Simulation summary

## TaHfCN (P4/mmm)
DFT (PBEsol) results
density: 14.31 g/cm³
mean distance to the nearest neighbour: 2.231 Å
lattice constant a: 3.156 Å
lattice constant c: 4.491 Å
mean distance from the Ta site to its 6 nearest neighbours: 2.236 Å

## ordered RbI0.5Br0.5 (#123)
DFT (PBEsol) results
density: 3.514 g/cm³
mean distance to the nearest neighbour: 3.547 Å
mean distance from I to its 6 nearest neighbours: 3.547 Å
mean distance from Br to its 6 nearest neighbours: 3.547 Å

## Cd3PbF8 (Pm-3m)
DFT (PBEsol) results
density: 6.887 g/cm³
mean distance to the nearest neighbour: 2.371 Å
lattice constant a: 5.517 Å
mean distance from Pb to its 8 nearest neighbours: 2.473 Å
mean distance from Cd to its 8 nearest neighbours: 2.362 Å

## AlGa3P4 (P-43m)
DFT (PBEsol) results
density: 3.702 g/cm³
mean distance to the nearest neighbour: 2.358 Å
lattice constant a: 5.446 Å
mean distance from Al to its 4 nearest neighbours: 2.361 Å
mean distance from Ga to its 4 nearest neighbours: 2.357 Å

## NaCl-type sodium iodide
DFT (PBEsol) results
density: 3.798 g/cm³
mean distance to the nearest neighbour: 3.200 Å
lattice constant a: 6.400 Å
mean distance from the Na site to its 6 nearest neighbours: 3.200 Å
experiment: density 3.67 g/cm³ (nominal density), a = 6.47 Å (298 K)

## VPdSi (#129)
DFT (PBEsol) results
density: 7.295 g/cm³
mean distance to the nearest neighbour: 2.503 Å
lattice constant a: 3.345 Å
lattice constant c: 7.543 Å
mean distance from the V site to its 9 nearest neighbours: 2.580 Å

## ordered In0.25Al0.75P (#160)
DFT (PBEsol) results
density: 3.068 g/cm³
mean distance to the nearest neighbour: 2.383 Å
lattice constant a: 3.938 Å
lattice constant c: 38.63 Å
mean distance from the P site to its 4 nearest neighbours: 2.414 Å

## ordered YCd0.75Hg0.25 (#229)
DFT (PBEsol) results
density: 7.438 g/cm³
mean distance to the nearest neighbour: 3.188 Å
lattice constant a: 7.361 Å
mean distance from Cd to its 8 nearest neighbours: 3.188 Å
mean distance from Hg to its 8 nearest neighbours: 3.188 Å